Computed values

* RbSrBiBr6 (space group P312, No. 149): optPBE-vdW C33 13.49 GPa, C44 5.36 GPa, Voigt-Reuss-Hill Poisson ratio ν_VRH 0.358, polycrystalline longitudinal sound velocity 2.227 km/s, aggregate shear-wave velocity VS 1.048 km/s, Debye temperature from elastic constants 101.5 K
* RbBaSb (space group P4/nmm, No. 129): DFT (PBEsol) C33 28.58 GPa, C44 5.20 GPa, Voigt-Reuss-Hill Poisson ratio ν_VRH 0.309, polycrystalline longitudinal sound velocity 2.591 km/s, aggregate shear-wave velocity VS 1.362 km/s, Debye temperature from elastic constants 123.6 K
* SrMgCu2Si2 (space group P-3m1): HSE06 hybrid DFT C33 107.2 GPa, C44 39.37 GPa, Voigt-Reuss-Hill Poisson ratio ν_VRH 0.221, polycrystalline longitudinal sound velocity 5.547 km/s, aggregate shear-wave velocity VS 3.319 km/s, Debye temperature from elastic constants 413.4 K
* rhombohedral barium titanate (space group R3m, No. 160), at 4 GPa: DFT (PBEsol) C33 304.3 GPa, C44 62.50 GPa, Voigt-Reuss-Hill Poisson ratio ν_VRH 0.281, polycrystalline longitudinal sound velocity 6.465 km/s, aggregate shear-wave velocity VS 3.568 km/s, Debye temperature from elastic constants 512.3 K; vs experimental value: BaTiO3 (P4mm) at ambient pressure: Poisson's ratio 0.325 (298 K), longitudinal speed of sound 5.5 km/s (sample density 5.6 g/cm3), transverse speed of sound 3160 m/s (298 K, poled ceramic, constant D)
* TiMo3S6Te2 (space group P3m1): rVV10 C33 58.09 GPa, C44 10.27 GPa, Voigt-Reuss-Hill Poisson ratio ν_VRH 0.271
* MoP (space group P-6m2): r2SCAN meta-GGA C33 513.5 GPa, C44 173.9 GPa, Voigt-Reuss-Hill Poisson ratio ν_VRH 0.239, polycrystalline longitudinal sound velocity 7.613 km/s, aggregate shear-wave velocity VS 4.460 km/s, Debye temperature from elastic constants 604.7 K; vs experimental value: Debye temperature 573 K (hexagonal WC-type, single crystal, calorimetric, specific heat)
* BaPdSiGe2 (space group I4mm): DFT (PBEsol) C33 134.7 GPa, C44 53.00 GPa, polarization-averaged intraband plasma energy 5.129 eV, intraband plasma frequency ωp (E ∥ ab) 5.532 eV, ωp ∥ c 4.207 eV, ρ0λ averaged over transport directions 14.89 10⁻¹⁶ Ω m²
* SrAgO2 (space group P4/mmm, No. 123): HISS C33 150.1 GPa, C44 27.55 GPa, Voigt-Reuss-Hill Poisson ratio ν_VRH 0.285, polycrystalline longitudinal sound velocity 5.341 km/s, aggregate shear-wave velocity VS 2.927 km/s, Debye temperature from elastic constants 397.2 K
* LaIrGa3 (space group I4mm): DFT (PBEsol) C33 159.4 GPa, C44 33.88 GPa, polarization-averaged intraband plasma energy 4.850 eV, intraband plasma frequency ωp (E ∥ ab) 5.306 eV, ωp ∥ c 3.775 eV, ρ0λ averaged over transport directions 12.21 10⁻¹⁶ Ω m²
* TaCuAl (space group P4/nmm, No. 129): DFT (PBEsol) C33 248.8 GPa, C44 52.03 GPa, polarization-averaged intraband plasma energy 4.589 eV, intraband plasma frequency ωp (E ∥ ab) 5.163 eV, ωp ∥ c 3.138 eV, ρ0λ averaged over transport directions 11.71 10⁻¹⁶ Ω m²
* TiTa2Ru5Al2 (space group P4/mmm, No. 123): DFT (PBEsol) C33 426.8 GPa, C44 104.2 GPa, Voigt-Reuss-Hill Poisson ratio ν_VRH 0.284, polycrystalline longitudinal sound velocity 5.967 km/s, aggregate shear-wave velocity VS 3.277 km/s, Debye temperature from elastic constants 447.4 K
* Zr2NbB6 (space group P6/mmm): DFT (PBEsol) C33 435.2 GPa, C44 255.4 GPa, Voigt-Reuss-Hill Poisson ratio ν_VRH 0.167, polycrystalline longitudinal sound velocity 9.398 km/s, aggregate shear-wave velocity VS 5.941 km/s, Debye temperature from elastic constants 911.8 K
* ScPdGaAl4 (space group P4/mmm): DFT (PBEsol) C33 191.2 GPa, C44 55.05 GPa, Voigt-Reuss-Hill Poisson ratio ν_VRH 0.255, polycrystalline longitudinal sound velocity 6.218 km/s, aggregate shear-wave velocity VS 3.566 km/s, Debye temperature from elastic constants 460.0 K
* NaGeAs (space group P3m1, No. 156): DFT (PBEsol) C33 50.73 GPa, C44 14.19 GPa, Voigt-Reuss-Hill Poisson ratio ν_VRH 0.245, polycrystalline longitudinal sound velocity 4.062 km/s, aggregate shear-wave velocity VS 2.360 km/s, Debye temperature from elastic constants 272.6 K
* BaSr2Cd (space group I4/mmm, No. 139): HISS C33 22.39 GPa, C44 10.14 GPa, Voigt-Reuss-Hill Poisson ratio ν_VRH 0.224, polycrystalline longitudinal sound velocity 2.725 km/s, aggregate shear-wave velocity VS 1.625 km/s, Debye temperature from elastic constants 147.1 K
* CuAg2Sn (space group I4/mmm): HSE06 hybrid DFT C33 108.5 GPa, C44 29.70 GPa, Voigt-Reuss-Hill Poisson ratio ν_VRH 0.424
* Sc4Ir2Cu (space group R-3m, No. 166): DFT (PBEsol) C33 176.2 GPa, C44 51.10 GPa, Voigt-Reuss-Hill Poisson ratio ν_VRH 0.342, polycrystalline longitudinal sound velocity 4.707 km/s, aggregate shear-wave velocity VS 2.306 km/s, Debye temperature from elastic constants 293.1 K
* Ti2MoB6 (space group P6/mmm, No. 191): DFT (PBEsol) C33 472.1 GPa, C44 250.5 GPa, Voigt-Reuss-Hill Poisson ratio ν_VRH 0.169, polycrystalline longitudinal sound velocity 10.44 km/s, aggregate shear-wave velocity VS 6.589 km/s, Debye temperature from elastic constants 1062 K
* SrRhAl4Si2 (space group P4/mmm): r2SCAN meta-GGA C33 166.0 GPa, C44 65.80 GPa, Voigt-Reuss-Hill Poisson ratio ν_VRH 0.240, polycrystalline longitudinal sound velocity 6.625 km/s, aggregate shear-wave velocity VS 3.876 km/s, Debye temperature from elastic constants 485.2 K
* Hf2CuAs4 (space group P-4m2): DFT (PBEsol) C33 138.0 GPa, C44 68.51 GPa, Voigt-Reuss-Hill Poisson ratio ν_VRH 0.304, polycrystalline longitudinal sound velocity 4.503 km/s, aggregate shear-wave velocity VS 2.389 km/s, Debye temperature from elastic constants 304.8 K
* TiCo3Zn2 (space group P4/mmm): HSE06 hybrid DFT C33 270.6 GPa, C44 119.0 GPa, Voigt-Reuss-Hill Poisson ratio ν_VRH 0.259, polycrystalline longitudinal sound velocity 6.207 km/s, aggregate shear-wave velocity VS 3.538 km/s, Debye temperature from elastic constants 513.2 K
* TaWSi2C4 (space group P3m1): DFT (PBEsol) C33 474.4 GPa, C44 38.25 GPa, Voigt-Reuss-Hill Poisson ratio ν_VRH 0.342, polycrystalline longitudinal sound velocity 6.333 km/s, aggregate shear-wave velocity VS 3.102 km/s, Debye temperature from elastic constants 456.3 K
* BaAgSi (space group P63/mmc, No. 194): DFT (PBEsol) C33 70.11 GPa, C44 21.71 GPa, polarization-averaged intraband plasma energy 4.354 eV, intraband plasma frequency ωp (E ∥ ab) 5.159 eV, ωp ∥ c 1.912 eV, ρ0λ averaged over transport directions 14.47 10⁻¹⁶ Ω m²
* La3N2 (space group R-3m): HSE06+D3(BJ) C33 123.6 GPa, C44 3.41 GPa, Voigt-Reuss-Hill Poisson ratio ν_VRH 0.389
* In2GaAl2As5 (space group R3m): DFT (PBEsol) C33 125.5 GPa, C44 29.69 GPa, Voigt-Reuss-Hill Poisson ratio ν_VRH 0.276, empirical Vickers hardness estimate 5.085 GPa, polycrystalline longitudinal sound velocity 4.728 km/s, aggregate shear-wave velocity VS 2.632 km/s
* Pt4Pd6LiAu (space group I4/mmm): DFT (PBEsol) C33 248.1 GPa, C44 84.43 GPa, Voigt-Reuss-Hill Poisson ratio ν_VRH 0.357, polycrystalline longitudinal sound velocity 4.315 km/s, aggregate shear-wave velocity VS 2.033 km/s, Debye temperature from elastic constants 278.1 K
* HfTiPtSe6 (space group P3m1, No. 156): rVV10 C33 41.53 GPa, C44 14.03 GPa, Voigt-Reuss-Hill Poisson ratio ν_VRH 0.253
* Au5Ni (space group P4/mmm): HISS C33 178.5 GPa, C44 49.95 GPa, Voigt-Reuss-Hill Poisson ratio ν_VRH 0.393, polycrystalline longitudinal sound velocity 3.382 km/s, aggregate shear-wave velocity VS 1.419 km/s, Debye temperature from elastic constants 188.6 K
* Ti3NbC4 (space group R-3m, No. 166): DFT (PBEsol) C33 518.8 GPa, C44 212.5 GPa, Voigt-Reuss-Hill Poisson ratio ν_VRH 0.207, polycrystalline longitudinal sound velocity 9.755 km/s, aggregate shear-wave velocity VS 5.927 km/s, Debye temperature from elastic constants 899.2 K
* Ta2CrCo3 (space group R-3m, No. 166): r2SCAN meta-GGA C33 490.6 GPa, C44 115.3 GPa, Voigt-Reuss-Hill Poisson ratio ν_VRH 0.281, polycrystalline longitudinal sound velocity 5.919 km/s, aggregate shear-wave velocity VS 3.264 km/s, Debye temperature from elastic constants 465.0 K
* CdHgZn2Te4 (space group P3m1): DFT (PBEsol) C33 86.98 GPa, C44 14.37 GPa, Voigt-Reuss-Hill Poisson ratio ν_VRH 0.329, polycrystalline longitudinal sound velocity 3.254 km/s, aggregate shear-wave velocity VS 1.644 km/s, Debye temperature from elastic constants 174.6 K
* RhGe2 (space group I4/mcm, No. 140): HSE06 hybrid DFT C33 275.5 GPa, C44 31.24 GPa, Voigt-Reuss-Hill Poisson ratio ν_VRH 0.344, polycrystalline longitudinal sound velocity 5.151 km/s, aggregate shear-wave velocity VS 2.512 km/s, Debye temperature from elastic constants 337.3 K